DFT results

* hexagonal ordered MoS0.5Se1.5 (space group P-6m2), -1.5% equibiaxial strain in (0001), other strain components zero: SCAN electron effective mass 0.58 electron masses
* cubic PdCuPtSn (space group F-43m): DFT-PBE density 12.56 g/cm³, mean distance to the nearest neighbour 2.749 Å, lattice constant a 6.348 Å, mean distance from the Pd site to its 8 nearest neighbours 2.749 Å
* hexagonal CrNiAs (space group P-62m): DFT (r2SCAN) magnetic moment 1.05 μB per atom; vs measured: saturation moment per atom 0.3713 μB (powder, 4.2 K, SQUID magnetometry)
* Ge2PBr, sheet, +2.4% uniaxial strain along a shortest lattice vector: DFT-PBE electron effective mass 0.18 electron masses
* orthorhombic ordered Cd0.5Zn0.5S0.5Se0.5 (space group Pmm2), uniaxial [001] strain of -1.6%: DFT-PBE (remark: doubtful) static dielectric constant 10.8
* elpasolite Rb2KScF6 (space group Fm-3m): optB88-vdW calculated smallest direct gap 6.614 eV
* orthorhombic BaSrCrO3 (space group Imm2), at 3 gigapascals: DFT-PBEsol magnetic moment 0.48 μB per atom
* GaAlO3 (space group R-3): hybrid DFT (HSE06) calculated band gap 5.95 eV; vs measured: GaAlO3 (alloy, R-3c): band gap 6.45 eV (film, XPS energy-loss onset)
* cubic InBSF4 (space group F-43m): DFT-PBEsol volume 12.5 Å³ per atom
* orthorhombic Fe3CoPt3Ni5 (space group Pmm2), -2.25% equibiaxial strain in (001), other strain components zero: DFT-PBE calculated band gap 0.00 eV
* orthorhombic TiTa2NbO8 (space group Immm): DFT-PBEsol volume 11.4 Å³ per atom
* monoclinic ordered BaSc2Hf0.5Zr0.5O6 (space group Pm): hybrid DFT (HSE06) calculated band gap 5.05 eV
* trigonal ordered Mg0.25Cd0.25Zn0.5O (space group P3m1), at 4 gigapascals: GW (G0W0@PBE) calculated band gap 1.51 eV
* tetragonal LaNi2Sn2 (space group I4/mmm), at 4 gigapascals: DFT (r2SCAN) lattice constant a 4.413 Å, lattice constant c 10.29 Å, density 8.178 g/cm³, mean distance to the nearest neighbour 2.668 Å, shortest distance from Sn to its first shell of neighbours 2.487 Å, longest distance from Sn to its first shell of neighbours 2.487 Å; vs measured: LaNi2Sn2 (CeAl2Ga2 type, I4/mmm) at ambient pressure: a = 4.461, c = 10.19 Å
* orthorhombic ordered FeSn0.25Ge1.75 (space group Amm2), biaxial ε∥ = +1%, (100) plane: DFT (LDA) magnetic moment 0.44 μB per atom
* wurtzite cadmium monosulfide (space group P6_3mc), ε = +2% along [11-20], all other strain components zero: HSE06@PBE calculated band gap 2.06 eV; vs measured: unstrained CdS (P63mc): band gap 2.58 eV (at 1.3 K)
* monoclinic La2Mn3Ir3Ge4 (space group P2/m): DFT-PBEsol magnetic moment 0.56 μB per atom
* orthorhombic ordered Sc0.75In0.25N (space group Fmmm): MACE-MPA-0 (machine-learned potential) volume 11.8 Å³ per atom
* rhombohedral Hg7S6Se (space group R3m): Stillinger-Weber (force field) volume 25.5 Å³ per atom
* rhombohedral AgAu3O2 (space group R-3m): AM05 calculated band gap 0.75 eV
* cubic MnTi2O4 (space group Fd-3m): DFT-PBEsol volume 10.9 Å³ per atom
* ReBiO4 (space group Cmcm), -2% uniaxial strain along [001]: DFT (LDA) longest distance from Re to its first shell of neighbours 2.006 Å, mean transverse strain 0.515 %
* tetragonal SrPbF4 (space group P4/nmm): vdW-DF-C09 formation energy -3.26 eV per atom
* PbZnSeTe (space group R3m): DFT-PBE (remark: without LO-TO splitting) highest zone-center phonon 169 cm⁻¹
* HfNb2N3 (space group P2/m), at 5 GPa: PET-OMat-S (machine-learned potential) volume 11.1 Å³ per atom
* NaGaSSe, 2D slab: BLYP calculated band gap 0.00 eV
* tetragonal Fe5Co4Pt (space group P4/mmm): DFT-PBE spin polarisation near the Fermi level -56.84 %, largest spin moment on one atom 2.872 μB
* trigonal Ga2AlNP2 (space group P3m1): MACE-MPA-0 (machine-learned potential) volume 17.8 Å³ per atom
* Al8Te2Se3S3 (space group Cm), -1.5% biaxial strain in the (100) plane: PBE0@PBE calculated band gap 2.36 eV
* cubic ordered Sn0.5Si0.5O2 (space group F-43m): DFT-PBEsol lattice constant a 8.132 Å, density 2.603 g/cm³, mean distance to the nearest neighbour 1.664 Å
* stannous selenide, 2D slab, biaxially strained in plane by -2%: PW91 ionization energy 4.15 eV
* tetragonal ordered Sn0.75Ge0.25 (space group P-4m2): PET-OMAD-S (machine-learned potential) (remark: without LO-TO splitting) highest zone-center phonon 210 cm⁻¹